ordered Ta0.25Nb0.75S2 in R3m, #160
functional: DFT (LDA)
calculated band gap: 0.00 eV

TiSiC2 in P63mc, #186
functional: GLLB-SC
calculated band gap: 1.99 eV

MoSe2, two-dimensional structure
functional: HSE06@PBE
calculated band gap: 2.06 eV

ordered Hf0.5Zr0.5O2 in C2/m, #12, +0.5% (010) biaxial strain
functional: DFT-PBE
calculated band gap: 3.43 eV

ordered Hf0.5Zr0.5NbO4 in Pmm2, #25, -1% (001) biaxial strain
functional: PW91
calculated band gap: 0.00 eV

4H-SiC in P63mc, #186, relaxed at 12 GPa from form 1 of P63mc
functional: HSE06@PBE
calculated band gap: 3.20 eV
experiment: SiC (4H, P63mc) at ambient pressure: band gap 3.26 eV (300 K)

ordered Zr0.5Ti0.5O2 in Cmmm, #65
functional: GW (G0W0 from PBE)
calculated band gap: 3.41 eV
experiment: Zr0.5Ti0.5O2 (alloy, Pbcn): band gap 3.65 eV (diffuse reflectance at room temperature)

rock salt AgBr
functional: HSE03
calculated band gap: 1.79 eV
experiment: band gap 2.5 eV (powder, UV-vis diffuse reflectance)

Ag3Cu3In2 in Pmm2
functional: DFT-PBEsol
calculated band gap: 0.00 eV

CaAg4Sb2 in R-3m, #166
functional: DFT-PBE
calculated band gap: 0.00 eV

ordered InTe0.25Se0.5S0.25 in P3m1, #156, P3m1-ordered, unlike-pair fraction 25%
functional: DFT (LDA)
remark: doubtful: the gap is so narrow that the bands may be crossed or inverted
calculated band gap: 0.09 eV

GaSbSeTe2, two-dimensional structure
functional: HSE06@PBE
calculated band gap: 0.57 eV

zinc blende ZnS in F-43m, #216, -3.6% (001) biaxial strain
functional: GW (G0W0 from LDA)
calculated band gap: 3.40 eV
experiment: unstrained ZnS (sphalerite, F-43m): band gap 3.54 eV (298 K)

HfSnSe2Te2 in Pm, #6, -1.2% (100) biaxial strain
functional: rev-vdW-DF2
calculated band gap: 0.00 eV

ordered Sc0.5In0.5N in Pmm2, #25, +0.75% (001) biaxial strain
functional: DFT-PBE
calculated band gap: 1.42 eV

NaLaZr2O6 in Fm-3m
functional: SCAN
calculated band gap: 3.12 eV

AlNO4 in P63mc
functional: DFT-PBEsol
calculated band gap: 4.56 eV

TiO2 in P3121, #152
functional: HSEsol
calculated band gap: 5.03 eV
experiment: TiO2 (anatase, I41/amd): band gap 3.2 eV

Au2CuIn3Sn6 in Cm, #8
functional: DFT-r2SCAN
calculated band gap: 0.00 eV

chalcopyrite MgSiN2 in I-42d, at 7.5 GPa
functional: DFT-PBE
calculated band gap: 3.52 eV
experiment: MgSiN2 (Pna21) at ambient pressure: band gap 5.6 eV (X-ray emission and absorption)

AgGaSe2 in P3m1, #156
functional: DFT-PBE
calculated band gap: 0.00 eV
experiment: AgGaSe2 (I-42d): band gap 1.79 eV (single crystal, 80 K, optical absorption edge)

ordered W0.5Mo0.5SSe in P3m1, #156
functional: PBE0
calculated band gap: 1.82 eV
experiment: W0.5Mo0.5SSe (alloy, P63/mmc): optical gap 1.74 eV (nanostructure, UV-Vis absorbance)

zinc-blende GaP in F-43m
functional: GW (G0W0 from PBE)
calculated band gap: 2.06 eV
experiment: band gap 2.26 eV (approximate)

SiS2 in Pa-3, #205
functional: PBE+D3(BJ)
calculated band gap: 0.00 eV

HfSnS4 in P-3m1, #164, ε_[11-20] = +0.5%, uniaxial
functional: HSE06@PBE
calculated band gap: 1.80 eV

K3As5O9 in P31m
functional: DFT (LDA)
calculated band gap: 2.80 eV

BeZn3Se4 in R3m, #160, same cell size and shape as BeZn3S4
functional: DFT-r2SCAN
calculated band gap: 2.60 eV

HfSe2 in P42/nmc, #137
functional: DFT-PBEsol
remark: doubtful: the gap is so narrow that the bands may be crossed or inverted
calculated band gap: 0.08 eV
experiment: HfSe2 (P-3m1): band gap 1.13 eV (n-type)

HfPtS2Se2, sheet
functional: PBE0@PBE
calculated band gap: 1.88 eV

MgLaYO4 in I4mm
functional: WC
calculated band gap: 2.69 eV

ordered GeS0.25Se0.75 in Pm, #6
functional: GW (G0W0 from PBE)
calculated band gap: 1.29 eV
experiment: GeS0.25Se0.75 (alloy, Pnma): band gap 1.27 eV (nanostructure, diffuse reflectance)

In2PAs in P-4m2
functional: DFT-HSE06
calculated band gap: 0.47 eV